Simulation summary

1. N1 P1 Si2 in P2/m: DFT-PBEsol atomic volume 16 Å3/atom
2. Cd4 Mg1 S1 Se2 Te2 in C2/m: DFT-r2SCAN atomic volume 24 Å3/atom
3. V5Co8 in R-3m: DFT-r2SCAN (remark: doubtful) atomic volume 12 Å3/atom
4. C1 Fe2 Ge1 Sc1 in Cmcm: DFT-r2SCAN atomic volume 13 Å3/atom
5. Ga3 Ni1 Rh2 Zr3 in P6̄2m: DFT-r2SCAN atomic volume 16 Å3/atom
6. Fe6GaGe in Fm-3m: DFT-r2SCAN atomic volume 12 Å3/atom
7. HfO2 in P4/nbm: DFT-PBEsol atomic volume 11 Å3/atom [experiment: HfO2 (P21/c): volume = 11.53 Å³/atom (diffraction)]
8. bismuth vanadate in Pbcn: r²SCAN+rVV10 atomic volume 13 Å3/atom [experiment: volume = 13.51 Å³/atom (diffraction)]
9. O12 Se1 W3 in C2: MACE-MPA-0 (machine-learned potential) atomic volume 12 Å3/atom
10. Co1 Si2 W1 Zr1 in I4̄m2: DFT-PBEsol atomic volume 15 Å3/atom
11. Al1 Se1 Si1 in C2/m: r²SCAN+rVV10 atomic volume 23 Å3/atom
12. Mn2 Pt3 Ti1 in Cmmm: SevenNet-0 (machine-learned potential) (remark: not the ground state; doubtful: it relaxed to a cell whose proportions differ from the given one's by over 8%) atomic volume 15 Å3/atom